First-principles data

1. cubic InPt2Ti [Fm-3m]: PBEsol wavenumber of the lowest-lying optical phonon at the Brillouin zone centre (negative if imaginary) 31.03 cm⁻¹
2. orthorhombic O4PbSi [Cmmm]: PET-OMAD-S+D3(BJ) (machine-learned potential) cell volume per atom 11 Å³ per atom
3. double perovskite Ba2O6SbSc: HISS+SOC calculated VBM–CBM gap 6.7 eV; vs measured: band gap 4.2 eV (powder, diffuse reflectance)
4. orthorhombic Br3CaK [Cmcm], -0.75% isotropic strain within the (001) plane: HSE06 (remark: without LO-TO splitting) highest phonon wavenumber at q = 0 (without LO–TO splitting) 212 cm⁻¹
5. Pd5Ge [R32], on the lattice of Pd5Sn: SCAN+rVV10 density of states within about 0.2 eV of the Fermi energy 0.772 states/eV per atom
6. monoclinic Al6As5Sb [Cm]: r²SCAN0 calculated minimum direct band gap 1.573 eV
7. tetragonal Ti4W [I4/m]: HSE06 cell volume per atom 17 Å³ per atom
8. hexagonal MoN6W5 [P-6m2]: MACE-MPA-0 (machine-learned potential) modulus of rigidity (Hill average) 211.7 GPa, isotropic Young's modulus in the Voigt–Reuss–Hill (VRH) scheme 553.7 GPa, elastic tensor component C11 767.0 GPa, elastic tensor component C12 398.2 GPa, elastic tensor component C13 259.1 GPa, elastic tensor component C33 957.1 GPa
9. trigonal AlMgPb2Y [P3m1]: HISS density of states within about 0.2 eV of the Fermi energy 0.109 states/eV per atom
10. GaSb [C2/m]: PBEsol cell volume per atom 29 Å³ per atom
11. Se [P21]: rVV10 (remark: without LO-TO splitting) highest phonon wavenumber at q = 0 (without LO–TO splitting) 231 cm⁻¹; vs measured: Se (trigonal, P3121): highest zone-centre phonon 29.5 meV, or 238 cm⁻¹ (A1 mode, Raman)
12. tetragonal BCu2GaS4 [I-4], +3% [100] uniaxial strain: r²SCAN+SOC strain-induced change in total energy 4.104 meV per atom, uniaxial normal stress (compression negative) 2.743 GPa
13. monoclinic AgF2 [P2_1/c], +0.5% isotropic strain within the (001) plane: PBEsol density of states within about 0.2 eV of the Fermi energy 0.441 states/eV per atom, strain-induced change in total energy 0.062 meV per atom, ⟨σ_∥⟩ (tension positive) 0.130 GPa
14. Na3Ti2CoO6 [C2/m]: PBEsol maximum spin magnetic moment on a single atom 2.114 μ_B, E_mix (ref. NaCoO2 and NaTiO2, both R-3m) -93.13 meV per atom
15. orthorhombic CNb2Si [Imm2]: PET-MAD-S 1.6 (machine-learned potential) E_f -0.3 eV atom⁻¹
16. tetragonal Hf4RuV [P4/mmm]: PBEsol (remark: not the ground state; without LO-TO splitting) highest phonon wavenumber at q = 0 (without LO–TO splitting) 187 cm⁻¹
17. β-Ag2Se: PET-OMAD-S (machine-learned potential) bulk modulus 75 GPa
18. rhombohedral Ba2LaO6Ru [R-3], +1% [11-20] uniaxial strain: mTASK (remark: not the ground state) maximum spin magnetic moment on a single atom 2.243 μ_B; vs measured: unstrained Ba2LaO6Ru (P-1): ordered moment 1.96 μB (powder, for Ru, neutron diffraction)
19. Co2FePd5 [I4/mmm]: SevenNet-0 (machine-learned potential) wavenumber of the lowest-lying optical phonon at the Brillouin zone centre (negative if imaginary) 78.02 cm⁻¹
20. tetragonal GaLa2Y [P4/mmm]: HSE06 wavenumber of the lowest-lying optical phonon at the Brillouin zone centre (negative if imaginary) -42.80 cm⁻¹
21. trigonal S3SeSn2 [P-3m1]: r²SCAN+D3(BJ) (remark: without LO-TO splitting) highest phonon wavenumber at q = 0 (without LO–TO splitting) 331 cm⁻¹
22. GeSn2S6 [R-3]: r²SCAN+D3(BJ) cell volume per atom 22 Å³ per atom
23. K2AuCl4 [P4/mmm]: MACE-MPA-0 (machine-learned potential) E_f -1.4 eV atom⁻¹
24. ferroelectric LiO3Ta [R3c]: MACE-MPA-0 (machine-learned potential) cell volume per atom 11 Å³ per atom; vs measured: volume 10.56 Å³/atom (diffraction)